Q: What does DFT (PBE) give for O2-type LiCoO2 (remark: doubtful: it includes the strain energy of another functional's geometry)?
A: The ΔH_f is -1.43 eV per atom.
Measurements on LiCoO2 (R-3m) find a formation enthalpy of -679.6 kJ/mol (powder, 300 K).

Task: estimate the DFT (PBEsol) result for the (010) surface of ZnGeN2 (space group P21/c) (9.6 Å film).
Answer: VBM depth below vacuum 5.85 eV